Calculated properties

- BaO (P4/nmm): DFT (LDA) frequency of the lowest Γ-point optical mode (negative values denote imaginary frequencies) 120.3 cm^-1
- Ti2ScBiO6 (R3): SevenNet-0 (machine-learned potential) (remark: doubtful: it relaxed to a cell whose proportions differ from the given one's by over 8%; without LO-TO splitting) top zone-centre optical mode 464 cm^-1
- β-GaSe (P6_3/mmc), +1.2% equibiaxial strain in (0001): PBE+D3(BJ) hole conductivity effective mass (directional harmonic mean) 0.171 m_e, ΔE vs. the undeformed cell 2.123 meV per atom, mean in-plane stress (negative in compression) 1.272 GPa [measured: unstrained GaSe (hexagonal, P63/mmc): hole mass = 0.2 m_e (along c)]
- BaCaTi2O6 (P4/mmm), P4/mmm ordered phase, 33% dissimilar pairs: MACE-MPA-0+D3(BJ) (machine-learned potential) E − E(Fm-3m ordering) -18.25 meV per atom
- CrTiNbN3 (P3m1): DFT-PBE computed energy gap 0.00 eV
- CaTiCd4Sb4 (P2/m), +2.4% uniaxial strain along [010]: DFT-PBEsol longest center-to-vertex distance in the Ca coordination polyhedron 3.724 Å, average strain perpendicular to the loading direction -0.967 %
- Fe2PtPd (Cmmm), at 2 GPa: EAM (force field) volume per atom 12.8 Å3/atom
- Nb3VO8 (P2/m): DFT-PBE volume per atom 11.6 Å3/atom
- AgAu2Sb (R-3m), under 4.5 GPa pressure: PET-OMat-S (machine-learned potential) volume per atom 19.3 Å3/atom
- Zn2SnGeO6 (R3), +1.6% (0001) biaxial strain, out-of-plane dimension fixed: vdW-DF-cx effective mass of electrons 0.18 m_e
- cubic Cs3Sb, ε_[110] = +1.2%, uniaxial: DFT-PBEsol density 4.653 g/cc, average distance from each atom to its closest neighbor 3.913 Å, shortest Sb–neighbor distance in the first coordination shell 3.913 Å, longest center-to-vertex distance in the Sb coordination polyhedron 3.932 Å, average strain perpendicular to the loading direction -0.377 % [measured: unstrained Cs3Sb (cubic, Fm-3m): density = 4.4 g/cm³]
- K4CdP2 (R-3m), +1.6% uniaxial strain along [11-20], other dimensions held: DFT-r2SCAN effective mass of electrons 0.29 m_e
- LaMn2Co3 (P6/mmm): DFT-PBEsol volume per atom 14.1 Å3/atom
- ScY (R-3m), fixed CeY cell: DFT-PBE (remark: doubtful) N(E) within ~0.2 eV of E_F 2.023 states/eV per atom
- TiSnF8, 2D form: HSEsol CBM depth below vacuum 6.45 eV
- Na2Mn2AsSb (P4mm): DFT-PBEsol largest single-site spin moment (m_max) 3.442 μB
- ZrTa3Si4 (Pmm2), at 6 GPa: DFT-PBEsol volume per atom 15.4 Å3/atom
- Li3MnZn2Ge2 (P-3m1): DFT-PBE volume per atom 16.1 Å3/atom
- CdTe: PET-OMat-S+D3(BJ) (machine-learned potential) (remark: without LO-TO splitting) top zone-centre optical mode 139 cm^-1 [measured: highest zone-centre phonon = 141 cm⁻¹ (Raman scattering)]
- Ti3AlN (Pm-3m), +3% axial strain along [110] at fixed cross-section: DFT-PBE ΔE vs. the undeformed cell 7.253 meV per atom, applied uniaxial stress (σ > 0 for tension) 5.346 GPa
- Ba2ZrTiO6 (Fm-3m), +1.5% equibiaxial strain in (001): DFT-PBEsol ΔE vs. the undeformed cell 6.147 meV per atom, mean in-plane stress (negative in compression) 4.964 GPa
- SnCuO2, 2D form: DFT-PBEsol (remark: doubtful) N(E) within ~0.2 eV of E_F 0.266 states/eV per atom
- LuYAl2O6 (P4/mmm): MACE-MPA-0 (machine-learned potential) VRH shear modulus G 136.4 GPa, Hill Young's modulus E_H 332.3 GPa, elastic modulus C11 365.6 GPa, elastic modulus C12 113.0 GPa, elastic modulus C13 111.2 GPa, elastic modulus C33 368.4 GPa
- monoclinic NiP2: SevenNet-l3i5 (machine-learned potential) bulk modulus 125 GPa
- W3MoS8 (P-6m2), +1.2% equibiaxial strain in (0001): GFN1-xTB (tight binding) volume per atom 17.5 Å3/atom
- Co (Fm-3m), starting from cubic close packing: DFT (LDA) volume per atom 10.1 Å3/atom [measured: volume = 11.17 Å³/atom (diffraction)]
- NdTe (Fm-3m): DFT-HSE06 largest single-site spin moment (m_max) 3.174 μB [measured: ordered moment = 1.1 μB (cubic, for Nd, 4.2 K)]
- BaAl4 (I4/mmm), -1.5% uniaxial strain along [001]: DFT-PBEsol N(E) within ~0.2 eV of E_F 0.291 states/eV per atom, ΔE vs. the undeformed cell 1.573 meV per atom, applied uniaxial stress (σ > 0 for tension) -1.404 GPa
- Gd2Ru2In3 (Pnma): PBE+U computed E_CBM − E_VBM over the mesh k-points only (may exceed the true E_g, taken as 0 if below 0.1 eV) 0.00 eV
- TiHfO4 (F-43m): DFT-PBEsol (remark: without LO-TO splitting) top zone-centre optical mode 991 cm^-1
- rock-salt PbTe (Fm-3m), +2.4% uniaxial strain along [001]: PBE0@PBE computed minimum direct band gap 1.607 eV [measured: unstrained PbTe (rocksalt, Fm-3m): smallest direct gap = 0.32 eV (300 K)]
- L12 Pt3Ag (Pm-3m), +1.5% equibiaxial strain in (110): DFT-r2SCAN (remark: without LO-TO splitting) top zone-centre optical mode 199 cm^-1